Within r²SCAN+rVV10, HfP$_2$S$_8$ [P$\bar{4}$n2] is found to have a G-modulus of 7.2 GPa, a modulus of elasticity in tension of 19.1 GPa, a Poisson coefficient of 0.32, a theoretical density of 2.99 g/cm^3, a bulk modulus of elasticity of 15.6 GPa and a universal anisotropy factor A$_U$ of 3.7.
C$_{24}$H$_{16}$HgMn$_2$N$_4$S$_6$Sb$_2$ [P$\bar{1}$] was studied in r²SCAN+rVV10, where its G-modulus equals 7.3 GPa, its modulus of elasticity in tension equals 19.0 GPa, its Poisson coefficient equals 0.30, its theoretical density equals 2.67 g/cm^3, its bulk modulus of elasticity equals 14.8 GPa and its universal anisotropy factor A$_U$ equals 3.7.
In the lab, ZnAu2(CN)4 (P6422) shows a bulk modulus of 16.7 GPa (give or take 1.6, at 298 K). Within r²SCAN, δ-ZnAu2(CN)4 [C2/c] is found to have a G-modulus of 7.1 GPa, a modulus of elasticity in tension of 19.2 GPa, a Poisson coefficient of 0.35, a theoretical density of 4.52 g/cm^3, a bulk modulus of elasticity of 5.7 GPa and a universal anisotropy factor A$_U$ of 18.
When BiTh2N2 (I4/mmm) is measured, the density is 10.3 g/cm³ ((Na0.25Bi0.75)2O2Cl type, X-ray density). Within r²SCAN, BiTh2N2 [I4/mmm] is found to have a G-modulus of 37.4 GPa, a modulus of elasticity in tension of 95.9 GPa, a Poisson coefficient of 0.28, a theoretical density of 9.94 g/cm^3, a bulk modulus of elasticity of 71.0 GPa and a universal anisotropy factor A$_U$ of 1.5.